Simulation summary

formula	symmetry	case	theory	result	experiment
monoclinic Ag1 Cs1 S3	No. 15	(001) biaxial strain, ε_∥ = +2%, ε_⊥ = 0	LAK	calculated smallest direct gap 2.119 eV	-
Fe4Pt4Ni	I4/mmm	at 16 GPa	DFT-LDA	net magnetic moment 1.3 μB/atom	-
hexagonal La1 Ni1	No. 194	-	DFT (r2SCAN)	density 7.126 g/cm³; mean distance to the nearest neighbour 2.716 Å; lattice constant a 4.623 Å; lattice constant c 4.976 Å; mean distance from the Ni site to its 8 nearest neighbours 2.830 Å	-
orthorhombic In2 Ir1 Sr1	No. 63	-	DFT (r2SCAN)	density of states within about 0.2 eV of the Fermi level 0.480 states/eV per atom	-
tetragonal Cr1 Pd5 Te1	No. 123	pressure: 4 GPa	MACE-MPA-0 (machine-learned potential)	volume 17 Å³/atom	-
orthorhombic Cd1 Mg2 O4 Sn1	No. 25	-	DFT (r2SCAN)	calculated smallest direct gap 1.609 eV	-
hexagonal Au2 Nb1	No. 191	(11-20) biaxial strain, ε_∥ = -4.5%, ε_⊥ = 0	PET-MAD-S 1.6 (machine-learned potential)	energy relative to the unstrained cell 95.36 meV/atom; mean in-plane stress, positive in tension -23.40 GPa	-
rhombohedral Bi2 Ge1 Te4	No. 166	uniaxially strained by -3.6% along [11-20]	DFT-LDA	volume 31 Å³/atom	unstrained Bi2 Ge1 Te4 (R-3m): volume 29.61 Å³/atom (diffraction)